We ran HSE06 hybrid DFT on ordered Sc0.5In0.5N in P4/mmm, #123 (+1.5% uniaxial strain along [001]) and found that its theoretical min. direct gap is 2.070 eV.

We ran DFT (PBE) on HfSSe in P-3m1, #164 and found that its theoretical min. direct gap is 0.952 eV.

When ordered Si0.125Ge0.875 in P-43m, #215 is calculated with DFT (PBEsol), the theoretical min. direct gap is 0.330 eV.

When CsCu2Br3 in Cmcm, #63 is calculated with HSE06 hybrid DFT, the theoretical min. direct gap is 3.149 eV. Measurements on CsCu2Br3 (Cmcm) find an optical gap of 3.89 eV (powder, photoluminescence excitation peak at room temperature).